Calculated properties

AlB4Re (P6/mmm) by DFT (PBEsol) (remark: without LO-TO splitting) -> ω_max(Γ) 865 cm⁻¹
CuNb (P4/mmm) by r2SCAN meta-GGA -> E_f 0.08 eV per atom
tetragonal scheelite BiO4V, -1% (001) biaxial strain by r2SCAN meta-GGA -> unit-cell parameter a 5.070 Å, lattice constant c 11.75 Å, crystal density 7.122 g/cm³, ⟨dNN⟩ 1.835 Å, minimum first-shell distance around O 1.720 Å, distance from oxygen to the furthest atom in its first coordination sphere 1.720 Å [measured: unstrained BiO4V (pucherite, Pbcn): density = 6.63 g/cm³ (calculated from unit cell, X-ray); unstrained BiO4V (tetragonal scheelite type, I41/a): a = 5.147, c = 11.722 Å]
ordered Sc0.6In0.2Ga0.2N (Imm2) by HSE06 hybrid DFT -> volume 11.2 Å³ per atom
Cu2GaO4Sc (P-3m1) by DFT (PBEsol) -> GH 51.62 GPa, Young's modulus E in the Hill approximation 139.4 GPa, C11 217.9 GPa, C12 80.83 GPa, C13 109.7 GPa
Cu2CdSiS2Te2 (C2) by r2SCAN meta-GGA -> E_f -0.41 eV per atom
Ba3SrCa4Sb4 (Amm2) by r2SCAN meta-GGA -> Ba–neighbour distance averaged over the 13 closest atoms 3.995 Å
O8W2Zr (P-3m1) by rVV10 (remark: doubtful: it relaxed to a cell whose proportions differ from the given one's by over 8%) -> E_f -2.64 eV per atom
C2W (R-3m) by r2SCAN meta-GGA (remark: without LO-TO splitting) -> ω_max(Γ) 885 cm⁻¹
Ta2RuNiSn2 (I-42d) by r2SCAN meta-GGA -> volume 18.6 Å³ per atom
As2CaMn2 (P-3m1) by PET-OMat-S (machine-learned potential) (remark: not the ground state) -> E_f -0.47 eV per atom
LiO (C2/m), -1.2% axial strain in the [010] direction by HSE06 hybrid DFT -> computed bandgap 4.86 eV [measured: unstrained LiO (P63/mmc): optical gap = 3.0 eV (powder, 295 K, UV/Vis diffuse reflectance)]
GaLa3 (I4/mmm) by WC -> computed bandgap 0.00 eV [measured: GaLa3 (phase not stated): band gap = 0 eV (a metal, no gap)]
Ag2GeS2Te (Cmc2_1), shear strain of +1.5% between the [010] and [001] directions by DFT (PBEsol) (remark: without LO-TO splitting) -> ω_max(Γ) 384 cm⁻¹
Ti3ZnCo2 (P4/mmm) by PBEsol+SOC -> computed bandgap 0.00 eV
magnesiocoulsonite (MgO4V2), +1.6% axial strain in the [001] direction by r2SCAN meta-GGA (remark: not the ground state) -> crystal density 4.269 g/cm³, ⟨dNN⟩ 1.976 Å, minimum first-shell distance around O 1.960 Å, distance from oxygen to the furthest atom in its first coordination sphere 2.029 Å, mean strain normal to the load axis -0.701 % [measured: unstrained MgO4V2 (spinel, Fd-3m): density = 4.246 g/cm³ (X-ray density)]